Simulation summary

crystal & symmetry & case & theory & remark & result & measured \\
\hline
willemite-II trisilicon tetranitride & I-43d & - & DFT (PBEsol) & - & E_f -1.18 eV/atom & Si3N4 (β, P63): formation enthalpy -827.8 kJ/mol \\
wurtzite gallium mononitride & - & -1.5% biaxial strain in the (0001) plane & Stillinger-Weber (force field) & - & E_strained − E_unstrained 6.703 meV/atom; avg. in-plane stress (+ = tension) -6.323 GPa & - \\
zinc-blende GaAs & F-43m & +3% biaxial strain in the (111) plane, other dimensions held & DFT (PBEsol) & - & nearest-neighbor distance averaged over all atoms 2.489 Å; smallest first-neighbour distance of gallium 2.489 Å; largest Ga–ligand distance in the first coordination shell 2.521 Å & - \\
wurtzite beryllium monoxide & - & - & PET-OMat-S (machine-learned potential) & - & directionally averaged lattice thermal conductivity κ_L at 300 K 297.5 W/m·K; lattice thermal conductivity perpendicular to the c axis at 300 K 298.1 W/m·K; c-axis κ_lat at 300 K 296.4 W/m·K; orientation-averaged phonon thermal conductivity at 300 K for isotopically pure material 303.3 W/m·K & thermal conductivity 2.1 W/(cm K) (ceramic, 98% BeO), thermal conductivity 370 W/(m K) (bromellite, in the basal plane), thermal conductivity 260 W/(m K) (wurtzite) \\
Hg2ZnTe3 & P3m1 & - & Stillinger-Weber (force field) & - & cell volume per atom 31.8 Å3/atom & - \\
wurtzite aluminium nitride & P6_3mc & +1% biaxial strain in the (0001) plane, other dimensions held & HSE06@PBE & - & computed direct band gap 5.279 eV & unstrained AlN (2H, P63mc): band gap 6.2 eV (direct) \\
CuAl2 (copper dialuminide) & P-3m1 & - & DFT (PBEsol) & - & elastic tensor component C33 194.9 GPa; elastic tensor component C44 81.37 GPa; Poisson's ratio (Hill) 0.267; isotropic aggregate V_P 6.298 km s⁻¹; v_t (polycrystal) 3.549 km s⁻¹; Θ_D (elastic) 483.8 K & CuAl2 (I4/mcm): Poisson's ratio 0.34 (4.2 K, ultrasonic pulse-echo), Debye temperature 402 K (single crystal, from elastic constants, pulse-echo-overlap elastic constants at 4.2 K) \\
rock-salt calcium monosulfide & Fm-3m & -0.8% biaxial strain in the (111) plane & PET-OMat-S (machine-learned potential) & - & E_strained − E_unstrained 1.100 meV/atom; avg. in-plane stress (+ = tension) -0.946 GPa & - \\
zinc-blende aluminium arsenide & - & -1.6% uniaxial strain along [001] & DFT (PBEsol) & without LO-TO splitting & highest-frequency Γ mode without LO–TO splitting 356 cm⁻¹ & unstrained AlAs (zinc blende, F-43m): highest zone-centre phonon 363 cm⁻¹ (Raman) \\
rock-salt PbSe & Fm-3m & +2.4% uniaxial strain along [001] & DFT (r2SCAN) & - & cell volume per atom 30.0 Å3/atom & unstrained PbSe (Fm-3m): volume 28.67 Å³/atom (298 K, diffraction) \\
1T-lithium titanium disulfide & P-3m1 & -0.8% biaxial strain in the (11-20) plane & DFT (PBEsol) & - & strain along the (11-20) plane normal 0.367 % & - \\
2H-zinc(II) sulfide & - & +3% biaxial strain in the (0001) plane & PBEsol+D3(BJ) & - & directional harmonic mean hole mass ⟨1/m_h*⟩⁻¹ 0.377 mₑ; E_strained − E_unstrained 16.17 meV/atom; avg. in-plane stress (+ = tension) 4.495 GPa & unstrained ZnS (P63mc): hole mass 0.49 m_e (in the basal plane, top) \\
YB6 (yttrium hexaboride) & Pm-3m & on the lattice of LaB6 & DFT (r2SCAN) & - & near-Fermi-level density of states (DOS, window half-width ≈ 0.2 eV) 0.122 states/eV per atom & - \\
hcp elemental magnesium & P6_3/mmc & at 4 GPa & RPBE & - & cell volume per atom 21.4 Å3/atom & Mg (P63/mmc) at ambient pressure: volume 23.24 Å³/atom (diffraction) \\
LiBC & P63/mmc & +1% uniaxial strain along [1-100] & DFT (PBEsol) & - & cell volume per atom 7.6 Å3/atom & - \\
cubic indium monophosphide & F-43m & at 6 GPa & PET-MAD-S 1.6 (machine-learned potential) & - & cell volume per atom 23.8 Å3/atom & InP (F-43m) at ambient pressure: volume 25.03 Å³/atom (diffraction) \\
layered lithium cobaltate & R-3m & at 5 GPa & DFT (PBEsol) & - & cell volume per atom 7.7 Å3/atom & LiCoO2 (R-3m) at ambient pressure: volume 8.04 Å³/atom (298 K, diffraction) \\
rock-salt TaC & Fm-3m & - & revPBE & - & cell volume per atom 11.4 Å3/atom & volume 11.04 Å³/atom (diffraction) \\
ScAlN2 & R-3m & +2.25% shear strain between [0001] and [11-20] & PBEsol on HSE06 bands + SOC & - & isotropically averaged electron mobility μ_e at 300 K 512.0 cm2/V·s; μ_p at 300 K (isotropic average) 317.5 cm2/V·s & - \\
TlYS2 & R-3m & - & WC & - & lowest zone-centre optic mode frequency (negative when imaginary) 57.78 cm⁻¹ & - \\
CsCl-type ScRu & - & - & DFT (PBEsol) & - & D_calc 7.619 g/cc; nearest-neighbor distance averaged over all atoms 2.744 Å; cell parameter a 3.169 Å; ⟨d_NN⟩ (Sc site, 8-fold coordination) 2.744 Å & density 7.4 g/cm³ (B2), a = 3.203 Å (experimental lattice constant quoted from earlier work) \\
BaWO4 (barium tungsten oxide) & I4_1/a & on the lattice of PbWO4 & DFT (PBEsol) & - & computed direct band gap 4.620 eV & - \\
CuAu-ordered GaAlAs2 & - & +2.4% biaxial strain in the (110) plane & PET-MAD-S 1.6 (machine-learned potential) & - & cell volume per atom 23.4 Å3/atom & - \\
gahnite (zinc aluminate) & - & at 3 GPa & DFT (PBEsol) & - & cell volume per atom 9.3 Å3/atom & ZnAl2O4 (Fd-3m) at ambient pressure: volume 9.46 Å³/atom (diffraction) \\